[MACE-MPA-0 (machine-learned potential)] Sr2TiHfO6 (P4mm, No. 99): modulus of rigidity (Hill average) = 81.39 GPa, Young's modulus (Voigt–Reuss–Hill average) = 203.4 GPa, C11 = 285.4 GPa, C12 = 99.94 GPa, C13 = 76.34 GPa, C33 = 179.7 GPa
[GGA-PBEsol] rock-salt cadmium sulfide (Fm-3m, No. 225) (remark: doubtful: the gap is so narrow that the bands may be crossed or inverted): calculated VBM–CBM gap = 0.12 eV [observed: CdS (hexagonal, P63mc): band gap 2.42 eV]
[GW (G0W0 from PBE)] 4H-SiC (P63mc), -1.2% biaxial strain in the (0001) plane: calculated VBM–CBM gap = 3.03 eV [observed: unstrained SiC (4H, P63mc): band gap 3.2 eV (298 K)]
[GGA-PBEsol] Mg4GeSiO8 (P3m1, No. 156) (remark: doubtful: it includes the strain energy of another functional's geometry): formation energy from the elements = -2.56 eV atom⁻¹
[HSE06@PBE] MgZnO2 (P-4m2), -1% biaxial strain in the (001) plane: calculated minimum direct energy gap = 3.604 eV [observed: MgZnO2 (alloy, P63mc): band gap 4.5 eV (film)]
[r²SCAN] FeCo2Ni (P4/mmm) (remark: doubtful: it includes the strain energy of another functional's geometry): formation energy from the elements = -0.06 eV atom⁻¹
[GGA-PBEsol] Fe2Pt3Mn3 (P4mm) (remark: doubtful): formation energy from the elements = -0.09 eV atom⁻¹
[PBE+D3(BJ)] As2STe2 (R3m): calculated minimum direct energy gap = 0.254 eV
[WC] PbBi2Se4, two-dimensional (2D) nanosheet, +3% uniaxial strain in its plane, at right angles to a shortest lattice vector: ionization potential (IP) = 6.03 eV
[r²SCAN] AgBa3N (P63/mmc, No. 194): V/N = 34.6 Å³/atom
[PET-MAD-S 1.6 (machine-learned potential)] Sc2InAl3N6 (Amm2, No. 38): softest optical mode frequency at q = 0 (negative if unstable) = 37.89 cm⁻¹
[PET-OMat-S (machine-learned potential)] ZrTiTaN3 (P3m1, No. 156) (remark: without LO-TO splitting): highest phonon wavenumber at q = 0 (without LO–TO splitting) = 538 cm⁻¹